DFT results

Sc2ZnSnO6 (R3), +2% uniaxial strain along [0001]
functional: HSE06 hybrid DFT
calculated band-gap energy: 4.79 eV

Cu$_2$Ta$_2$Si$_2$AsP (P4mm, #99)
functional: AM05
ΔH$_f$: -0.39 eV atom⁻¹

Al$_4$TeSe$_3$At$_4$ (P1, #1)
functional: r²SCAN+D3(BJ)
ρ: 5.175 g/cm3
mean nearest-neighbor separation: 2.511 Å
lattice constant a: 7.935 Å
b: 8.011 Å
unit-cell parameter c: 8.351 Å
average distance from Se to its 3 nearest neighbors: 2.463 Å

MgSiAsP (I2$_1$2$_1$2$_1$, #24)
functional: r²SCAN+rVV10
remark: doubtful: it includes the strain energy of another functional's geometry
ΔH$_f$: -0.46 eV atom⁻¹

CdCaC$_2$N$_4$ (R-3m, #166), superlattice period 1 + 1
functional: r2SCAN meta-GGA
average electron effective mass: 0.66 m_e

PtWTaTi (F-43m, #216)
functional: DFT (PBEsol)
volume: 15.8 Å³/atom

Al$_4$Ga$_3$InSr$_2$Ba$_2$ (I4mm, #107), sheared by +1.5% between the [110] and [001] axes
functional: MACE-MPA-0 (machine-learned potential)
energy relative to the unstrained structure: 0.401 meV atom⁻¹
τ$_{shear}$: 0.303 GPa

TiP-type MoC
functional: DFT (PBEsol)
volume: 10.2 Å³/atom

SnHfSi$_2$O$_8$ (I-4m2, #119)
functional: DFT (PBEsol)
calculated direct gap E$_g$,dir: 2.873 eV

Cd5Mn3Se4Te4 (R3m)
functional: r2SCAN meta-GGA
remark: not the ground state
largest atomic spin magnetic moment: 4.597 μ_B

NbV2Pd3 (P4/mmm)
functional: DFT (PBEsol)
incompressibility: 218 GPa

K2PbSnBi2 (P3m1)
functional: r2SCAN meta-GGA
volume: 39.4 Å³/atom

Ga$_5$PtZr$_3$ (P-62m, #189)
functional: r2SCAN meta-GGA
ΔH$_f$: -0.73 eV atom⁻¹

Sc2Se3 (P21/m)
functional: DFT (PBEsol)
volume: 23.7 Å³/atom

CuAuBa$_2$ (Fm-3m, #225)
functional: SevenNet-l3i5 (machine-learned potential)
lowest zone-centre optic mode frequency (negative when imaginary): 41.93 cm^-1

PdKCsC$_2$ (P3m1, #156)
functional: DFT (PBEsol)
volume: 26.3 Å³/atom

Li3NbO4 (I4/mmm)
functional: DFT (PBEsol)
lattice constant a: 4.096 Å
unit-cell parameter c: 8.429 Å
ρ: 4.173 g/cm3
mean nearest-neighbor separation: 1.999 Å

SnHgAg$_2$S$_4$ (I-42m, #121), -1% axial strain in the [001] direction
functional: r²SCAN+SOC
volume: 24.6 Å³/atom

Cs (R-3m, #166)
functional: TM
volume: 111.0 Å³/atom
lab value: Cs (Im-3m): volume 111.66 Å³/atom (78 K, diffraction)

PtIrMg$_4$Si$_2$ (P-6m2, #187)
functional: SCAN+rVV10
mean density of states in a window of roughly ±0.2 eV centred on E$_F$: 0.151 states/eV per atom

SiS (Cmc2$_1$, #36), +1% equibiaxial strain in (010)
functional: rVV10
volume: 22.6 Å³/atom

TiS (P-6m2), +1.5% shear strain between [1-100] and [0001]
functional: MACE-MPA-0 (machine-learned potential)
lowest zone-centre optic mode frequency (negative when imaginary): 276.9 cm^-1

AlAuNi$_2$ (P4/mmm, #123)
functional: HSE12s
volume: 12.7 Å³/atom

GaPt$_4$Cd$_3$ (I4/mmm, #139)
functional: r2SCAN meta-GGA
lowest zone-centre optic mode frequency (negative when imaginary): 60.17 cm^-1